Computed values

Task: estimate the MS0 result for monoclinic Zr₂I₄BrCl in Pm (at 3 gigapascals).
Answer: average DOS within approximately ±0.2 eV of the Fermi level 0.168 states/eV per atom

Task: estimate the DFT-PBEsol result for monoclinic Ir₃PtAl₄ in P2/m.
Answer: average DOS within approximately ±0.2 eV of the Fermi level 0.346 states/eV per atom

Task: estimate the BLYP result for U2Pd2Sn in P4/mbm.
Answer: average DOS within approximately ±0.2 eV of the Fermi level 2.678 states/eV per atom, spin polarisation in the vicinity of the Fermi level 72.41 % and highest spin moment of any atom 2.087 μB
When U2Pd2Sn (P4/mbm) is measured, the ordered moment is 1.89 μB (for U).

Task: estimate the r2SCAN+D3(BJ)-ATM result for HfZrB4 in P6/mmm.
Answer: average DOS within approximately ±0.2 eV of the Fermi level 0.099 states/eV per atom

Task: estimate the MS-B86bl result for BaYCu2Pb2 in P-3m1.
Answer: average DOS within approximately ±0.2 eV of the Fermi level 0.448 states/eV per atom

Task: estimate the hybrid DFT (HSE06) result for MnGeN2 in P63/mmc.
Answer: average DOS within approximately ±0.2 eV of the Fermi level 0.120 states/eV per atom, spin polarisation in the vicinity of the Fermi level 69.02 %, Voigt–Reuss–Hill shear modulus 141.8 GPa, Young's modulus (Voigt–Reuss–Hill average) 343.7 GPa, C11 319.7 GPa and C12 84.94 GPa

Q: What does hybrid DFT (HSE06) give for a sheet of Nb2S3Te (+1.6% uniaxial strain along a shortest lattice vector)?
A: The average DOS within approximately ±0.2 eV of the Fermi level is 0.386 states/eV per atom, the energy difference ΔE with respect to the unstrained lattice is 1.977 meV per atom and the uniaxial stress (tension positive) is 1.335 N/m.

Q: What does TM give for monoclinic PtCo₂Cu₂Al₅ in C2/m?
A: The average DOS within approximately ±0.2 eV of the Fermi level is 0.383 states/eV per atom.

Task: estimate the vdW-DF3-opt1 result for cubic LiMgPdPb in F4̄3m.
Answer: average DOS within approximately ±0.2 eV of the Fermi level 0.271 states/eV per atom and mean Fermi speed 9.519 10⁵ m/s

Q: What does DFT (r2SCAN) give for cubic NbIr₄Al in F4̄3m?
A: The average DOS within approximately ±0.2 eV of the Fermi level is 0.865 states/eV per atom.

Task: estimate the r2SCAN+rVV10 result for tetragonal Zr₂MnZn in P4/mmm (at 7.5 gigapascals).
Answer: average DOS within approximately ±0.2 eV of the Fermi level 0.689 states/eV per atom and mean Fermi speed 3.650 10⁵ m/s

Q: What does PBEsol+SOC give for UIn3 in Pm-3m (remark: not the ground state)?
A: The average DOS within approximately ±0.2 eV of the Fermi level is 1.653 states/eV per atom, the highest spin moment of any atom is 1.957 μB and the maximum absolute site-resolved orbital moment m_orb is 2.667 μB.
In the lab, it shows an ordered moment of 1 μB (AuCu3 type, for U, neutron diffraction or Mössbauer).